Computed values

At the PBEsol level, NaAgS (space group P4/nmm, No. 129) (remark: doubtful; without LO-TO splitting) shows a highest-frequency Γ mode without LO–TO splitting of 252 cm^-1.
According to PET-OMat-S (machine-learned potential), KNa2As (space group Fm-3m, No. 225) (remark: without LO-TO splitting) has a highest-frequency Γ mode without LO–TO splitting of 153 cm^-1.
Measurements on unstrained CuAlS2 (I-42d) find a highest zone-centre phonon of 446 cm⁻¹ (single crystal, 300 K, Raman scattering). At the HSE06 level, chalcopyrite CuAlS2 (space group I-42d) (-1.5% biaxial strain in the (110) plane) (remark: without LO-TO splitting) shows a highest-frequency Γ mode without LO–TO splitting of 453 cm^-1.
According to PBEsol, Zr2Sn (space group P63/mmc) (remark: without LO-TO splitting) has a highest-frequency Γ mode without LO–TO splitting of 223 cm^-1.
At the LDA level, Na2Rh (space group Fm-3m, No. 225) (at a pressure of 4 GPa) (remark: doubtful; without LO-TO splitting) shows a highest-frequency Γ mode without LO–TO splitting of 211 cm^-1.
According to r2SCAN, Mg5Se2Te3 (space group I-4m2) (-1.6% uniaxial strain along [001]) (remark: without LO-TO splitting) has a highest-frequency Γ mode without LO–TO splitting of 300 cm^-1.
According to PBEsol, Ga2Al2N3P (space group P3m1) (remark: without LO-TO splitting) has a highest-frequency Γ mode without LO–TO splitting of 714 cm^-1.
According to r2SCAN, SnZrCl6 (space group R-3) (+0.8% uniaxial strain along [0001]) (remark: without LO-TO splitting) has a highest-frequency Γ mode without LO–TO splitting of 323 cm^-1.